First-principles data

tetragonal Cd3SnTe4 [I4/mmm] by DFT (PBE) -> volume 29.6 Å³/atom
hexagonal GaP, +3.6% shear strain between [11-20] and [0001] by GW (G0W0 from PBE) -> computed smallest direct gap 1.959 eV [measured: GaP (P63mc): band gap 2.19 eV (nanostructure, film, 10 K, photoluminescence excitation)]
monoclinic ordered TiSi0.625Ge0.375 [Pm], +2% uniaxial strain along [010] by DFT (PBE) -> volume 15.5 Å³/atom
orthorhombic TaIrSi [Pnma] by DFT (PBEsol) -> volume 14.6 Å³/atom [measured: volume 14.64 Å³/atom (diffraction)]
tetragonal CuSnO2 [P4mm], -3.6% biaxial strain in the (001) plane, other dimensions held by PBE+D3(BJ) -> mean distance to the nearest neighbour 1.981 Å, shortest distance from O to its first shell of neighbours 1.897 Å, longest distance from O to its first shell of neighbours 1.897 Å
tetragonal ordered Sr0.5Ba0.5F2 [P4/mmm] by PW91 (remark: doubtful) -> hole mass (harmonic mean over directions) 3.189 m_e
monoclinic RuO4 [C2/c] by r2SCAN+D3(BJ) -> volume 14.6 Å³/atom
orthorhombic Mg2TlInI8 [Cmmm] by SevenNet-0 (machine-learned potential) (remark: without LO-TO splitting) -> highest zone-center phonon 215 cm-1
wurtzite LiCl, -1.6% biaxial strain in the (0001) plane by DFT (PBEsol) -> static dielectric constant 4.4 [measured: unstrained LiCl (Fm-3m): static permittivity 11.95]
P, 2D sheet by PET-OMat-S (machine-learned potential) (remark: without LO-TO splitting) -> highest zone-center phonon 515 cm-1
zinc-blende ZnS [F-43m] by BLYP -> volume 21.3 Å³/atom [measured: volume 19.84 Å³/atom (diffraction)]
monoclinic ordered CdS0.5Se0.25Te0.25 [Cm] by DFT (PBE) -> electron effective mass 0.09 m_e
Pb4AsTe2Br [P1], P1 order by DFT (PBE) -> density 7.613 g/cm³, mean distance to the nearest neighbour 3.080 Å, lattice constant a 7.895 Å, lattice constant b 9.132 Å, lattice constant c 9.181 Å
monoclinic Sc2AlGa3N6 [Cm], at 3 GPa by HSEsol -> computed band gap 2.96 eV
rhombohedral AlBSb2 [R3m] by DFT (PBEsol) -> volume 23.4 Å³/atom
trigonal ordered Ga0.5In0.25Al0.25P [P3m1] by MACE-MPA-0 (machine-learned potential) -> volume 22.3 Å³/atom
rhombohedral ordered AlSe0.5S0.5 [R3m] by PBE+D3(BJ) -> elastic constant C13 9.44 GPa, elastic constant C33 36.23 GPa, elastic constant C44 9.00 GPa
rhombohedral InGaScAlO6 [R3], -1.5% uniaxial strain along [0001] by DFT (PBE) -> mean transverse strain 0.355 %
Sc3Co2Ge3 [Cmcm], +1% biaxial strain in the (001) plane by DFT (r2SCAN) -> longest distance from Ge to its first shell of neighbours 2.444 Å, strain normal to the (001) plane -0.771 %
orthorhombic Sn6SSe5 [Amm2], -3% biaxial strain in the (001) plane by rev-vdW-DF2 -> computed band gap 0.00 eV
orthorhombic CsB2C6 [Amm2], -1.6% uniaxial strain along [010] by DFT (PBE) (remark: doubtful) -> energy relative to the unstrained cell 3.276 meV/atom
trigonal Mg4CdZnO6 [P-3m1] by DFT (PBE) -> electron effective mass 0.31 m_e
sphalerite ZnTe by DFT (r2SCAN) -> density 5.605 g/cm³, mean distance to the nearest neighbour 2.648 Å, lattice constant a 6.115 Å, mean distance from the Te site to its 4 nearest neighbours 2.648 Å [measured: density 5.7 g/cm³ (300 K), a = 6.089 Å]
trigonal Al3AsP2 [P3m1] by DFT (LDA) -> elastic constant C13 42.85 GPa, elastic constant C33 165.3 GPa, elastic constant C44 41.39 GPa, Poisson's ratio (Hill average) 0.263, Vickers hardness (empirical estimate) 7.106 GPa, longitudinal speed of sound in a polycrystal 7.099 km/s
hexagonal ordered K0.5Li0.5Se [P6_3/mmc] by DFT (PBEsol) (remark: without LO-TO splitting) -> highest zone-center phonon 243 cm-1
rhombohedral PtNi3Al4 [R3], -1% uniaxial strain along [0001] by PET-OMAD-S (machine-learned potential) -> energy relative to the unstrained cell 0.743 meV/atom, uniaxial stress, positive in tension -1.858 GPa
monoclinic MgGeN2 [P2_1/c], -1% biaxial strain in the (010) plane by DFT (PBEsol) -> lattice constant a 5.483 Å, lattice constant b 6.590 Å, lattice constant c 5.486 Å, density 4.189 g/cm³, mean distance to the nearest neighbour 1.910 Å, shortest distance from N to its first shell of neighbours 1.868 Å [measured: unstrained MgGeN2 (Pna21): density 4.41 g/cm³ (X-ray density, X-ray powder diffraction)]
tetragonal LaNi2BiSi [I4mm] by DFT (r2SCAN) -> density of states within about 0.2 eV of the Fermi level 0.552 states/eV per atom
V2GaO4 [Fd-3m] by DFT (LDA) -> volume 9.7 Å³/atom
trigonal In2AlN3 [P-3m1], at 8 GPa by DFT (LDA) -> volume 10.6 Å³/atom
zinc-blende GaN [F-43m] by PBE+D3 -> mean electronic relative permittivity 5.981, long-wavelength refractive index (mean over directions) 2.446, birefringence (extraordinary less ordinary index) 0.000 [measured: electronic permittivity 5.3 (zincblende, 300 K), refractive index 2.3 (zincblende, at 1550 nm)]
trigonal MoSiC2 [P3m1] by DFT (PBE) -> lattice constant a 3.125 Å, lattice constant c 11.04 Å, density 5.268 g/cm³, mean distance to the nearest neighbour 1.940 Å